DFT results

formula  symmetry  measured  theory  remark  result
GaAs  -  volume 22.59 Å³/atom (diffraction)  DFT (PBEsol)  -  volume 23 Å^3/atom
ZrCr2Mn  No. 216  -  DFT (PBEsol)  -  volume 13 Å^3/atom
K2InF5  No. 123  -  SG4  doubtful  directional harmonic mean hole mass ⟨1/mh*⟩⁻¹ 4.144 m0
Mg3RhCu2  No. 164  -  r2SCAN meta-GGA  -  intrinsic resistivity at 300 K 7 micro-ohm cm
SrCaNCl  No. 166  -  r2SCAN meta-GGA  -  εs 13
CsCu3SSe  No. 156  -  HSE06 hybrid DFT  -  Debye temperature from elastic constants 138.9 K
LiSrP  No. 63  -  DFT (PBEsol)  doubtful: differences from other cells or methods may come from unequal k-meshes, smearings or other settings  direction-averaged CLTE at room temperature 12.77 10⁻⁶/K; average Grüneisen parameter at room temperature 1.054
ordered SrS0.25Se0.75  No. 123  -  DFT-LDA  -  Debye temperature from elastic constants 289.5 K